First-principles data

With DFT-PBEsol, we obtain for the barium rhodium germanide BaRhGe3 (space group I4mm) a computed bandgap of 0.00 eV.

Calculations on TaRhPtZn (space group I-4m2) with BEEF-vdW yield a DOS within ~0.2 eV of E_F of 0.396 states/eV per atom and a mean Fermi velocity ⟨v_F⟩ of 2.858 10⁵ m/s.

Calculations on intermetallic CoIn2Cu (space group P4/mmm) with SevenNet-0 (machine-learned potential) (remark: not the ground state) yield a frequency of the lowest Γ-point optical mode (negative values denote imaginary frequencies) of 84.08 cm⁻¹.

With rev-vdW-DF2, we obtain for Mo2PtS6 (space group C2/m) (on the lattice of Sn2PtS6) a DOS within ~0.2 eV of E_F of 0.491 states/eV per atom.

Calculations on AgPO3 (space group C2/m) with hybrid DFT (HSE06) yield an average volume per atom of 11.1 Å³/atom. Experiment gives AgPO3 (P21/c) a volume of 13.11 Å³/atom (diffraction).

With hybrid DFT (HSE06), we obtain for Zr4CN (space group Cmmm) ((010) in-plane biaxial strain of +1%) an average volume per atom of 16.7 Å³/atom.

Calculations on CdZn5S4Se2 (space group P3m1) with hybrid DFT (HSE06) yield an electron band mass of 0.18 m0.

With DFT (LDA), we obtain for KHBr2 (space group C2/c) a hole eff. mass (directional harmonic avg.) of 1.293 m0.

Calculations on In3Al2AsSb4 (space group R3m) (at a pressure of 3 GPa) with SevenNet-l3i5 (machine-learned potential) (remark: without LO-TO splitting) yield a highest Γ-point phonon frequency of 352 cm⁻¹.

With hybrid DFT (HSE06), we obtain for intermetallic SrCd5 (space group P6/mmm) a formation energy from the elements of -0.19 eV/atom.

Calculations on In2Ga3AsBi4 (space group R3m) (in the In2Al3AsBi4 lattice) with DFT-PBEsol yield a DOS within ~0.2 eV of E_F of 0.173 states/eV per atom.

With DFT-PBEsol, we obtain for the calcium yttrium tin oxide CaY2SnO (space group P4/mmm) an average volume per atom of 21.0 Å³/atom.

With hybrid DFT (HSE06), we obtain for intermetallic NiCuIn4 (space group P4/mmm) (in the NiAgIn4 lattice) a computed bandgap of 0.00 eV.

Calculations on Hf2SnS4Se2 (space group Cm) with rVV10 yield a computed bandgap of 0.47 eV.

Calculations on CdHgZn4S2Te4 (space group C222) with DFT (LDA) yield a G_H of 22.27 GPa, a Young's modulus E in the Hill approximation of 59.34 GPa, a highest Γ-point phonon frequency of the simulation cell of 264.3 cm⁻¹, a Poisson's ratio (Hill) of 0.332, a longitudinal acoustic velocity (polycrystalline average) of 3.816 km s⁻¹ and a transverse elastic wave velocity in the polycrystal of 1.912 km s⁻¹.

With DFT (r2SCAN), we obtain for MoN (space group P63/mmc) (-0.75% uniaxial strain along [0001]) a DOS within ~0.2 eV of E_F of 0.356 states/eV per atom, an energy relative to the unstrained structure of 1.231 meV/atom and a tension-positive uniaxial stress of -5.249 GPa.